First-principles data

DFT (r2SCAN) gives a neutral Se vacancy (VSe) (site 2 of 3) in TlAsSe₃ (P2₁, #4) (40-atom cell, μ_i = μ_i(pure element)) a formation energy of 0.43 eV.

DFT (r2SCAN) predicts that a neutral Te vacancy (VTe) in a sheet of AlGeTe₃ (40-atom host supercell) (remark: doubtful) has a valence band maximum below the vacuum level of 5.55 eV.

DFT-LDA gives the (10-10) surface of MnNi3Ga2 (P-3m1) (10.5 Å film) an electron work function of 4.79 eV.

BEEF-vdW predicts that K at the Ba position (KBa) in langasite-type Ba₃Ga₃Si₂NbO₁₄ (substituted fraction x = 1/6) has a cell spin magnetic moment of 0.999 μ_B and a maximum local spin moment of 0.364 μ_B.

vdW-DF2 gives the (100) surface plane of Ta₂MoGa₂ (P4/mbm, #127) (film thickness 13.4 Å) a mean density of states in a window of roughly ±0.2 eV centred on E_F of 0.625 states/eV per atom.

DFT (r2SCAN) gives Mg₃Ru₂PtSn₃ (P-62m, #189) an E_f of -0.31 eV atom⁻¹.

hybrid DFT (HSE06) gives a neutral La vacancy (VLa) in a sheet of LaTlI (24-atom host supercell) (remark: doubtful: a hybrid seldom loses a moment, so this one has probably kept a false state from its start) a calculated widest gap in the density of states around E_F of 0.472 eV, a calculated highest occupied to lowest unoccupied eigenvalue gap of 0.000 eV, a cell spin magnetic moment of 0.000 μ_B and a maximum local spin moment of 0.000 μ_B.

DFT (r2SCAN) gives the (100) surface plane of Hf₂WTiO₈ (Imm2, #44) (film thickness 10.0 Å) a mean density of states in a window of roughly ±0.2 eV centred on E_F of 0.170 states/eV per atom.

hybrid DFT (HSE06) gives the (010) surface plane of CsRbTlSb (Imm2, #44) (film thickness 6.2 Å) a ⟨d_NN⟩ of 3.381 Å, a slab thickness d between the centres of the outermost atoms of 4.913 Å and a minimum atomic pair distance r_min of 3.020 Å.

rev-vdW-DF2 gives HfSnS₂Te₂ (P2/m, #10) a mean density of states in a window of roughly ±0.2 eV centred on E_F of 0.243 states/eV per atom.

DFT (r2SCAN) gives a (001) film of RhPt2Bi4 (about 12 Å thick (on the ordered crystal's own axes)) an electron work function of 4.29 eV.

DFT (PBEsol) predicts that SrIr₅Zn₇ (C2, #5) has a mean density of states in a window of roughly ±0.4 eV centred on E_F of 0.580 states/eV per atom.

HSE06+D3(BJ) gives SiSe2 (P21/c) an E_f of -0.49 eV atom⁻¹. In experiments on SiSe2 (Ibam), the formation enthalpy is -180 kJ/mol (298 K, thermochemical tables).

DFT-LDA gives Ni₇Sn (Fm-3m, #225) a mean density of states in a window of roughly ±0.4 eV centred on E_F of 1.460 states/eV per atom, a degree of spin polarisation around E_F of -26.87 % and a maximum local spin moment of 0.442 μ_B.

GW (G₀W₀@r²SCAN) predicts that Au at the Mg position (AuMg) in Sr-åkermanite (Sr₂MgSi₂O₇) (P-42₁m, #113) (substituted fraction x = 1/4) (remark: doubtful) has a calculated widest gap in the density of states around E_F of 2.857 eV. Experimentally, undoped Sr2MgSi2O7 (P-421m) has an optical gap of 7.29 eV (powder, 10 K, host exciton peak in synchrotron VUV excitation spectrum).

Stillinger-Weber (force field) gives Cd₂Zn₈Se₇STe₂ (C2, #5) a polycrystalline transverse sound velocity of 2.308 km/s and a Debye temperature (elastic) of 264.7 K.

PBEsol+D3 gives a two-dimensional (2D) nanosheet of BiInTe₃ (P2₁/m, #11) (1 ML) a calculated band gap E_g of 0.39 eV.

MACE-MPA-0 (machine-learned potential) gives Ga at the Si position (GaSi) in MgCu₂SiS₄ (I-42m, #121) (substituted fraction x = 1/4) an energy of substitution of 0.03 eV.

DFT (PBEsol) gives Al₅Ga₃Ge₄O₂₀ (P1, #1) a mean atomic volume of 11.8 Å³/atom.

hybrid DFT (HSE06) predicts that Sr₂Pt₄Ga₃Sb (P-4m2, #115) has a mean density of states in a window of roughly ±0.4 eV centred on E_F of 0.314 states/eV per atom.

r²SCAN+rVV10+SOC gives Al at the Hg position (AlHg) (site 2 of 2) in ordered Cd₀.₂₅Hg₀.₇₅Te (P-4m2, #115) (substituted fraction x = 1/12) (remark: doubtful: it includes the strain energy of another functional's geometry) an energy of substitution of -0.01 eV.

DFT (PBEsol) gives the (010) surface plane of Sc₆Au₅Ag (Cmmm, #65) (film thickness 7.2 Å) a mean density of states in a window of roughly ±0.2 eV centred on E_F of 1.063 states/eV per atom.

DFT-LDA predicts that the (010) surface plane of TaRh₆Pt₅ (Cmmm, #65) (film thickness 17.4 Å) (remark: doubtful: it includes the strain energy of another functional's geometry) has a γ_surf of 2.71 J/m2.

HISS gives the (11-20) surface plane of TiNiAl₂ (P3m1, #156) (film thickness 9.8 Å) a mean density of states in a window of roughly ±0.2 eV centred on E_F of 0.447 states/eV per atom.

DFT (r2SCAN) gives LaScPt2 (P4/mmm) a mean density of states in a window of roughly ±0.4 eV centred on E_F of 0.727 states/eV per atom.

DFT (r2SCAN) gives Nb4Mo8IrRh3 (Cm) a crystal density of 10.75 g/cm³, a ⟨d_NN⟩ of 2.572 Å, a cell parameter a of 10.05 Å, a b-axis lattice constant of 10.02 Å, a lattice parameter c of 7.077 Å and a ∠(a, c) of the conventional cell of 134.7 °.

DFT (r2SCAN) gives ScGa₁₁Ge₆O₃₀ (P1, #1) a K_0 of 174 GPa.

hybrid DFT (HSE06) gives PbSi₄ (Imm2, #44) (remark: doubtful: it includes the strain energy of another functional's geometry) an E_f of 0.24 eV atom⁻¹.

hybrid DFT (HSE06) gives the (10-10) surface plane of Ca₃AuSn₃Ge₂ (P-62m, #189) (film thickness 13.0 Å) an electron work function of 3.06 eV.

MACE-MPA-0 (machine-learned potential) predicts that BaSr₃Ag₄As₂Sb₂ (Cm, #8) has an E_f of -0.77 eV atom⁻¹.

DFT (r2SCAN) predicts that a neutral As vacancy (site 3 of 3) in In5Ga2P4As3 (Cm) (42-atom cell) (remark: doubtful: the moment doesn't fit the electron count, so bands are partly filled on this k-mesh) has a cell spin magnetic moment of 0.870 μ_B and a maximum local spin moment of 0.099 μ_B.

DFT (r2SCAN) predicts that Sn at the Ga position (SnGa) (site 2 of 3) in Ba₂Pt₃PdGa₄ (C222, #21) (substituted fraction x = 1/12) has an energy of substitution of 0.13 eV.